## orthorhombic KNbO3
PBEsol results
lattice constant a: 3.963 Å
lattice constant b: 5.681 Å
lattice constant c: 5.698 Å
density: 4.660 g/cm³
mean distance to the nearest neighbour: 2.077 Å
lab value: a = 3.973 Å (orthorhombic perovskite, ceramic, 300 K, powder XRD, on the paper's own axes), density = 4.59 g/cm³ (298 K)

## Mg7SeTe6 (space group #166), (0001) plane strained biaxially by +1.2%
PBE results
lattice constant a: 4.229 Å
lattice constant c: 71.08 Å
density: 4.591 g/cm³
mean distance to the nearest neighbour: 2.963 Å
shortest distance from Se to its first shell of neighbours: 2.873 Å
longest distance from Se to its first shell of neighbours: 2.873 Å

## InAlO3 (space group #155), -1.5% uniaxial strain parallel to [1-100]
PBEsol results
lattice constant a: 5.142 Å
lattice constant c: 13.66 Å
density: 5.983 g/cm³
mean distance to the nearest neighbour: 1.962 Å
shortest distance from O to its first shell of neighbours: 1.907 Å
longest distance from O to its first shell of neighbours: 2.080 Å

## K3Cl2Br (space group #187), 38% unlike-species pairs, P-6m2 ordering
PBE results
lattice constant a: 4.440 Å
lattice constant c: 11.90 Å
density: 2.191 g/cm³
mean distance to the nearest neighbour: 3.220 Å

## ZrSi2-type HfSi2
PBE results
lattice constant a: 3.682 Å
lattice constant b: 14.60 Å
lattice constant c: 3.658 Å
density: 7.927 g/cm³
mean distance to the nearest neighbour: 2.571 Å
lab value: a = 3.672, b = 14.57, c = 3.641 Å (diffraction, on the paper's own axes), density = 8.02 g/cm³

## Cd5S3Se2 (space group R3m)
PBEsol results
lattice constant a: 4.195 Å
lattice constant c: 51.45 Å
density: 5.186 g/cm³
mean distance to the nearest neighbour: 2.554 Å

## NbWS2Se2 (space group Pm), +0.75% uniaxial strain along [010]
PBE+D3(BJ) results
lattice constant a: 5.664 Å
lattice constant b: 3.304 Å
lattice constant c: 12.39 Å
density: 7.141 g/cm³
mean distance to the nearest neighbour: 2.475 Å
shortest distance from S to its first shell of neighbours: 2.420 Å

## CdHg2ZnTe4 (space group Pmm2)
r2SCAN results
lattice constant a: 4.558 Å
lattice constant b: 9.142 Å
lattice constant c: 6.446 Å
density: 6.734 g/cm³
mean distance to the nearest neighbour: 2.746 Å
shortest distance from Hg to its first shell of neighbours: 2.835 Å

## CdZnSn2O6 (space group #146), (0001) plane strained biaxially by +0.5%
PBEsol results
lattice constant a: 5.442 Å
lattice constant c: 14.34 Å
density: 6.923 g/cm³
mean distance to the nearest neighbour: 2.070 Å
shortest distance from O to its first shell of neighbours: 2.048 Å
longest distance from O to its first shell of neighbours: 2.300 Å

## BiGaO3 (space group #161), (0001) plane strained biaxially by -2.25%
PBEsol results
lattice constant a: 5.400 Å
lattice constant c: 13.88 Å
density: 9.284 g/cm³
mean distance to the nearest neighbour: 1.999 Å
shortest distance from Bi to its first shell of neighbours: 2.320 Å
longest distance from Bi to its first shell of neighbours: 2.427 Å

## Ga2TeSe (space group #187), -0.8% uniaxial strain parallel to [1-100]
PBE+D3(BJ) results
lattice constant a: 3.912 Å
lattice constant c: 16.29 Å
density: 5.297 g/cm³
mean distance to the nearest neighbour: 2.508 Å
shortest distance from Te to its first shell of neighbours: 2.635 Å
longest distance from Te to its first shell of neighbours: 2.638 Å

## Ba3SrZr2Nb2O12 (space group #107), +0.5% uniaxial strain parallel to [001]
PBEsol results
lattice constant a: 5.812 Å
lattice constant c: 16.55 Å
density: 6.298 g/cm³
mean distance to the nearest neighbour: 2.211 Å
shortest distance from Ba to its first shell of neighbours: 2.891 Å
longest distance from Ba to its first shell of neighbours: 2.979 Å

## Na4Li2NiO4 (space group #11)
PBE+U results
lattice constant a: 5.193 Å
lattice constant b: 7.221 Å
lattice constant c: 7.122 Å
β of the conventional cell: 90.10 °

## CaHfO2S (space group #123), 6 GPa
PBE results
lattice constant a: 4.031 Å
lattice constant c: 5.029 Å
density: 5.743 g/cm³
mean distance to the nearest neighbour: 2.282 Å
shortest distance from O to its first shell of neighbours: 2.015 Å
longest distance from O to its first shell of neighbours: 2.015 Å

## InGa2AlP4 (space group #6)
PBE results
lattice constant a: 6.880 Å
lattice constant b: 3.970 Å
lattice constant c: 6.890 Å
density: 3.791 g/cm³
mean distance to the nearest neighbour: 2.404 Å
β of the conventional cell: 109.4 °

## ScNbC2 (space group #166), (0001) plane strained biaxially by -0.5%
PBEsol results
lattice constant a: 3.160 Å
lattice constant c: 15.83 Å
density: 5.892 g/cm³
mean distance to the nearest neighbour: 2.231 Å
shortest distance from C to its first shell of neighbours: 2.210 Å
longest distance from C to its first shell of neighbours: 2.293 Å

## W2Rh3Co3 (space group #38), +1% uniaxial strain parallel to [001]
PBEsol results
lattice constant a: 4.199 Å
lattice constant b: 5.280 Å
lattice constant c: 9.177 Å
density: 13.93 g/cm³
mean distance to the nearest neighbour: 2.561 Å
shortest distance from Co to its first shell of neighbours: 2.533 Å

## TaNb3S8 (space group #10), (001) plane strained biaxially by +2%
PBE+D3(BJ) results
lattice constant a: 5.869 Å
lattice constant b: 3.392 Å
lattice constant c: 11.95 Å
density: 5.070 g/cm³
mean distance to the nearest neighbour: 2.475 Å
shortest distance from S to its first shell of neighbours: 2.469 Å

## TaWS2Se2 (space group #187), (0001) plane strained biaxially by +3%
r2SCAN+D3(BJ) results
lattice constant a: 3.411 Å
lattice constant c: 12.49 Å
density: 7.744 g/cm³
mean distance to the nearest neighbour: 2.521 Å
shortest distance from W to its first shell of neighbours: 2.553 Å
longest distance from W to its first shell of neighbours: 2.553 Å

## hexagonal Mg2Ni (space group #180)
PBEsol results
lattice constant a: 5.144 Å
lattice constant c: 13.05 Å
density: 3.573 g/cm³
mean distance to the nearest neighbour: 2.617 Å
shortest distance from Ni to its first shell of neighbours: 2.572 Å
longest distance from Ni to its first shell of neighbours: 2.656 Å
lab value: a = 5.19, c = 13.22 Å (hexagonal), density = 3.46 g/cm³ (Mg2Ni type)

## HfSiC2 (space group #186), 10 GPa
PBEsol results
lattice constant a: 3.287 Å
lattice constant c: 10.53 Å
density: 7.769 g/cm³
mean distance to the nearest neighbour: 1.914 Å
shortest distance from Si to its first shell of neighbours: 1.826 Å
longest distance from Si to its first shell of neighbours: 1.960 Å

## TiNbGe2Si2 (space group #5), -1% uniaxial strain parallel to [100]
PBEsol results
lattice constant a: 4.830 Å
lattice constant b: 8.420 Å
lattice constant c: 4.974 Å
density: 6.415 g/cm³
mean distance to the nearest neighbour: 2.574 Å
shortest distance from Ge to its first shell of neighbours: 2.558 Å

## ZrTaCN (space group #123)
r2SCAN results
lattice constant a: 3.188 Å
lattice constant c: 4.575 Å
density: 10.65 g/cm³
mean distance to the nearest neighbour: 2.254 Å
shortest distance from C to its first shell of neighbours: 2.254 Å
longest distance from C to its first shell of neighbours: 2.288 Å

## Hf5Co4Ni (space group #123), (001) plane strained biaxially by +2%
PBEsol results
lattice constant a: 3.176 Å
lattice constant c: 15.20 Å
density: 12.85 g/cm³
mean distance to the nearest neighbour: 2.706 Å
shortest distance from Co to its first shell of neighbours: 2.695 Å
longest distance from Co to its first shell of neighbours: 2.722 Å